| Crystal | Symmetry | Case | expt. | Functional | Remark | Result |
|---|---|---|---|---|---|---|
| Cs2O (cesium oxide) | No. 225 | - | Cs2O (R-3m): volume 33.10 Å³/atom (diffraction) | r2SCAN meta-GGA | - | volume 31.2 Å³/atom |
| Sc2La4O9 | No. 164 | - | - | MACE-MPA-0 (machine-learned potential) | - | formation energy -3.50 eV/atom |
| rock-salt CaTe | Fm-3m | - | - | PBEsol on HSE06 bands + spin-orbit coupling | - | electron mobility at 300 K (mean over directions) 83.10 cm²/(V s); electron mobility at 300 K (in the strained plane, on average) 83.10 cm²/(V s); electron mobility at 300 K (normal to the strained plane) 83.10 cm²/(V s); hole mobility at 300 K (mean over directions) 64.27 cm²/(V s); hole mobility at 300 K (in the strained plane, on average) 64.27 cm²/(V s); hole mobility at 300 K (normal to the strained plane) 64.27 cm²/(V s) |
| TiPt5P | P4/mmm | +0.75% shear strain between [110] and [001] | - | DFT (PBEsol) | without LO-TO splitting | highest zone-center phonon 355 cm-1 |
| Sn3C | R-3m | - | - | r2SCAN meta-GGA | without LO-TO splitting | highest zone-center phonon 590 cm-1 |
| CuGeP2 | No. 122 | - | - | DFT (PBEsol) | - | elastic constant C33 125.3 GPa; elastic constant C44 29.94 GPa; Poisson's ratio (Hill average) 0.402 |
| AlBP2 | No. 156 | uniaxial [1-100] strain of +1% | - | r2SCAN meta-GGA | - | lattice constant a 3.533 Å; lattice constant c 5.981 Å; density 2.578 g/cm³; mean distance to the nearest neighbour 2.089 Å; shortest distance from Al to its first shell of neighbours 2.263 Å; longest distance from Al to its first shell of neighbours 2.374 Å |
| Al5Cu | No. 189 | - | - | DFT-LDA | - | density of states within about 0.2 eV of the Fermi level 0.399 states/eV per atom |
| SrLiNaSe2 | No. 156 | - | - | r2SCAN+rVV10 | - | volume 25.4 Å³/atom |
| InGa2B2N5 | R3m | at 1.5 GPa | - | DFT (PBEsol) | - | lowest optical phonon at the zone centre (negative if imaginary) 63.84 cm⁻¹ |
| CaAl2La | Fm-3m | - | - | HSE06 hybrid DFT | - | calculated band gap 0.00 eV |
| CdY | No. 166 | - | CdY (Pm-3m): volume 25.72 Å³/atom (diffraction) | PET-MAD-S 1.6 (machine-learned potential) | - | volume 26.1 Å³/atom |
| HfGeO4 (hafnium germanate) | No. 65 | - | - | r2SCAN meta-GGA | - | longest distance from O to its first shell of neighbours 2.090 Å |
| GaW2C | No. 194 | at 6 gigapascals | - | r2SCAN meta-GGA | - | density of states within about 0.2 eV of the Fermi level 0.484 states/eV per atom |
| IrRuSrAs2 | No. 119 | - | - | HISS | - | volume 19.7 Å³/atom |
| SnGe5 | No. 44 | - | - | HSEsol | doubtful | calculated smallest direct gap 0.365 eV |
| OsRb2O2F4 | No. 12 | under +2.25% shear between [010] and [100] | - | r2SCAN meta-GGA | without LO-TO splitting | highest zone-center phonon 955 cm-1 |
| BiPb6Ca3Sb2 | No. 12 | - | - | DFT (PBEsol) | without LO-TO splitting | highest zone-center phonon 163 cm-1 |
| Mg3GeO | No. 221 | - | - | SevenNet-0 (machine-learned potential) | - | formation energy -1.01 eV/atom |
| Mg3BN3 | P63/mmc | +0.8% biaxial strain in the (10-10) plane | - | DFT (PBEsol) | without LO-TO splitting | highest zone-center phonon 1804 cm-1 |
| ordered Mg0.5Hg0.5InF5 | No. 2 | - | - | SevenNet-0 (machine-learned potential) | without LO-TO splitting | highest zone-center phonon 536 cm-1 |
| SnBa3O | No. 74 | - | SnBa3O (Pm-3m): volume 32.34 Å³/atom (diffraction) | HSE06 hybrid DFT | - | volume 32.6 Å³/atom |
| PdGe2TeS4Se | P1 | on the lattice of PdPt2TeS4Se | - | rVV10 | - | lowest optical phonon at the zone centre (negative if imaginary) 79.87 cm⁻¹ |
| Mg5S4Te | I-4m2 | - | - | SevenNet-0 (machine-learned potential) | - | bulk modulus 45 GPa |
| Zr4CdSiC2 | P-6m2 | on the lattice of Zr4InSiC2 | - | HSE06 hybrid DFT | - | density of states within about 0.2 eV of the Fermi level 0.303 states/eV per atom |
| InP (indium phosphide) | No. 136 | - | InP (phase not stated): thermal conductivity 0.68 W/(cm K) (polycrystal, 298 K, n-type, n = 6.3e16 cm-3 at 77 K); InP (zincblende, F-43m): thermal conductivity 70 W/(m K) (298 K) | r2SCAN meta-GGA | - | lowest optical phonon at the zone centre (negative if imaginary) 20.35 cm⁻¹; mean lattice thermal conductivity at 300 K 26.77 W/(m K); lattice thermal conductivity across the c axis at 300 K 23.80 W/(m K); lattice thermal conductivity along the c axis at 300 K 32.71 W/(m K); mean lattice thermal conductivity at 300 K with a single isotope of each element 26.88 W/(m K) |
| Ag2Bi2O2SSe | P4mm | - | - | HSE06+D3(BJ) | - | calculated smallest direct gap 1.589 eV; hole mass (harmonic mean over directions) 0.452 m_e |
| ThCr2Si2-type Ru2BaAs2 | - | - | - | mBEEF | doubtful: it includes the strain energy of another functional's geometry | formation energy -0.82 eV/atom |
| Mo2LaSi2C | No. 123 | uniaxial [110] strain of +2.4% | - | DFT-LDA | - | volume 16.0 Å³/atom |
| InLaF6 | No. 148 | - | - | r2SCAN0 | - | calculated smallest direct gap 9.667 eV |
| Sn4AgCo2 | No. 166 | - | - | r2SCAN+rVV10 | - | density of states within about 0.2 eV of the Fermi level 0.497 states/eV per atom |
| Mg3SSeTe | No. 44 | - | - | HSE06 hybrid DFT | - | volume 27.3 Å³/atom |